## WO2 (P63/mmc)
optB88-vdW results
volume per atom: 11.6 Å3/atom
lab value: WO2 (P21/c): volume = 11.09 Å³/atom (diffraction)

## TaNb₂AsO₁₀ (Pm), at 16 gigapascals
DFT (r2SCAN) results
volume per atom: 12.3 Å3/atom

## niobium tungsten molybdenum carbide (NbW₄MoC₆) (P6̄m2), biaxially strained by -3% in the (0001) plane
DFT-PBEsol results
volume per atom: 9.9 Å3/atom

## cadmium manganese telluride (CdMnTe₂) (R3m)
SevenNet-0+D3(BJ) (machine-learned potential) results
remark: not the ground state
volume per atom: 32.4 Å3/atom

## CdHgSSe (R3m), under uniaxial strain of -0.5% in the [0001] direction
DFT-PBEsol results
volume per atom: 26.8 Å3/atom

## calcium mercury tin selenide (CaHgSnSe₃) (P6̄)
DFT-PBEsol results
remark: doubtful: it relaxed to a cell whose proportions differ from the given one's by over 8%
volume per atom: 27.4 Å3/atom

## Ta₆CAsN₄ (Pm), under uniaxial strain of +3% in the [100] direction
DFT-PBE results
volume per atom: 13.1 Å3/atom

## chromium molybdenum nitride (CrMoN₂) (P6₃/mmc), biaxially strained by +3.6% in the (0001) plane
DFT-PBE results
volume per atom: 9.6 Å3/atom

## Zr₂CN (Fmmm)
DFT-PBEsol results
volume per atom: 12.3 Å3/atom

## Zr₂SiN₄ (Imma)
DFT-PBEsol results
volume per atom: 11.7 Å3/atom

## MgZnSi₂O₆ (R3)
DFT-PBEsol results
volume per atom: 8.9 Å3/atom

## ordered Hf₀.₅Zr₀.₅Cl₄ (P2), biaxially strained by +1% in the (100) plane
MACE-MPA-0+D3(BJ) (machine-learned potential) results
volume per atom: 28.5 Å3/atom